Calculated properties

r2SCAN gives D022 tantalum trialuminide (I4/mmm, No. 139) (shear strain of +1.5% between the [100] and [001] directions) (remark: without LO-TO splitting) a highest optical phonon frequency at Γ of 369 cm⁻¹.
r2SCAN predicts that orthorhombic Sr2ZnSbBi (Cmc21, No. 36) has a hole effective mass mh* harmonically averaged over directions of 0.166 m0.
PBEsol gives L12 Co3Ti (Pm-3m, No. 221) (remark: doubtful: the run may have ended in a false, metastable or unconverged electronic or spin state) a minimum optical phonon frequency ω_min at the Γ point (imaginary modes negative) of 191.6 cm⁻¹.
HSEsol predicts that trigonal VInCaF6 (P312, No. 149) has a second-order elastic constant C33 of 29.07 GPa, a second-order elastic constant C44 of 8.80 GPa, a largest atomic spin magnetic moment of 1.645 μB, a Poisson's ratio (Voigt–Reuss–Hill average) of 0.362, a longitudinal sound speed in the polycrystalline material of 3.702 km/s and a transverse acoustic velocity vT in polycrystalline form of 1.720 km/s.
PBEsol predicts that orthorhombic Au2GeSe2Te (Imm2, No. 44) (remark: without LO-TO splitting) has a highest optical phonon frequency at Γ of 243 cm⁻¹.
OFR2 predicts that SnPbGe3Si3 (Pm) (+2% biaxial strain in the (001) plane) has a D(E) averaged from about 0.2 eV below to about 0.2 eV above EF of 0.051 states/eV per atom.
r2SCAN gives BaAgGe (P4/nmm) a formation energy per atom of -0.38 eV atom⁻¹.
HSEsol+SOC gives rhombohedral PbZrCaSrO6 (R3, No. 146) (remark: doubtful: it includes the strain energy of another functional's geometry) an excess enthalpy over a mechanical mixture of R3 Ca2ZrPbO6 and R3 Sr2ZrPbO6 of 10.19 meV atom⁻¹.
PBEsol+DMFT gives trigonal IrCoBaO6 (P312, No. 149) a maximum long-time d-shell magnetic moment in the paramagnetic phase of 0.021 μB and a max. instantaneous d moment of 1.284 μB.
optPBE-vdW gives orthorhombic AlAg3 (Cmmm, No. 65) a D(E) averaged from about 0.2 eV below to about 0.2 eV above EF of 0.279 states/eV per atom and an average vF of 9.842 10⁵ m/s.
PET-OMAD-S (machine-learned potential) gives AgInGa4S4Se4 (P-42m) (+1.5% shear strain between [110] and [001]) (remark: without LO-TO splitting) a highest optical phonon frequency at Γ of 328 cm⁻¹.
PBEsol gives tetragonal AlW (P4/nmm, No. 129) an a-axis lattice constant of 3.239 Å, a lattice parameter c of 5.803 Å, a volumetric mass density of 11.50 g cm⁻³, an average nearest-neighbor distance ⟨dNN⟩ of 2.686 Å and a shortest interatomic distance involving W of 2.665 Å.
N12 predicts that orthorhombic In3Cd2NaBa6 (Immm, No. 71) (+2% (010) biaxial strain) has a volume of 39.2 Å³ per atom.
SevenNet-0 (machine-learned potential) gives In2CuO4 (P4/ncc) (remark: not the ground state) a volume of 12.5 Å³ per atom. Measurements on In2CuO4 (I4/mmm) find a volume of 13.51 Å³/atom (diffraction).
r2SCAN gives TiIn (P4/mmm) (on the lattice of TiAl) a ρab (phonon-limited, 300 K) of 7.471 micro-ohm cm, a c-axis electron-phonon resistivity at 300 K of 19.99 micro-ohm cm, an electron-phonon mass enhancement parameter λ of 0.198 and an electronic MFP λe (T = 300 K) of 12.63 nm.
SevenNet-l3i5 (machine-learned potential) gives monoclinic MoNbSi4 (C2/m, No. 12) a formation energy per atom of -0.51 eV atom⁻¹.
vdW-DF3-opt1 gives hexagonal SrCd2Br6 (P-62m, No. 189) a volume of 26.7 Å³ per atom.
vdW-DF2 gives tetragonal CdZnO2 (P4/mmm, No. 123) (+3.6% strain along the [001] axis, no transverse cell relaxation) (remark: without LO-TO splitting) a highest optical phonon frequency at Γ of 367 cm⁻¹.
GW (G0W0 from HSE06) gives orthorhombic titanium orthosilicate (TiSiO4) (Cmmm, No. 65) a calculated electronic band gap of 3.27 eV.
HSE06 gives monoclinic Sn5CaTe6 (C2/m, No. 12) an effective mass of electrons of 0.14 m0.
PBEsol predicts that MgCN2 (R-3m) (+1% uniaxial strain along [0001]) has a minimum optical phonon frequency ω_min at the Γ point (imaginary modes negative) of 252.9 cm⁻¹.
PBEsol+DMFT gives paramontroseite vanadium(IV) oxide (-1.2% (010) biaxial strain) a maximum long-time d-shell magnetic moment in the paramagnetic phase of 0.682 μB, a max. instantaneous d moment of 1.584 μB and a quasiparticle mass enhancement factor m*/mb of 2.059.
r2SCAN+SOC predicts that monoclinic Al2Cs2As2S (C2/m, No. 12) (under 8 GPa) has a calculated electronic band gap of 1.75 eV.
r2SCAN predicts that chalcopyrite lithium selenoindate (remark: without LO-TO splitting) has a highest optical phonon frequency at Γ of 344 cm⁻¹.
optB88-vdW gives trigonal Mo4NbTa (P-3m1, No. 164) a volume of 16.5 Å³ per atom.
AM05 gives orthorhombic BiSnHgAs (I212121, No. 24) a formation energy per atom of 0.07 eV atom⁻¹.
HSE06 predicts that K2HgSiSe4 (I-42m) (+2.4% uniaxial strain along [001], other dimensions held) has a calculated electronic band gap of 2.51 eV.
r2SCANh+SOC predicts that monoclinic barium metastannate (BaSnO3) (C2/m, No. 12) has a calculated min. direct gap of 3.796 eV. Measurements on BaSnO3 (cubic perovskite, Pm-3m) find a smallest direct gap of 3.57 eV (single crystal, 300 K, STEM-EELS).
DD-r2SCANH predicts that geikielite (magnesium titanium trioxide) (uniaxial [0001] strain of -3%) has a calculated electronic band gap of 5.88 eV. When unstrained MgTiO3 (R-3) is measured, the band gap is 3.7 eV (298 K).
PET-OMAD-S (machine-learned potential) gives hexagonal trisodium phosphide a volume of 23.2 Å³ per atom. In the lab, it shows a volume of 23.32 Å³/atom (165 K, diffraction).
r2SCAN gives CsVOBr2Cl2 (C2) a mean nearest-neighbour (NN) separation for chlorine of 2.249 Å and a mean nearest-neighbour (NN) separation for bromine of 2.460 Å.
PBEsol predicts that tetragonal HgMgTe2 (I-42d, No. 122) has a calculated electronic band gap of 0.78 eV.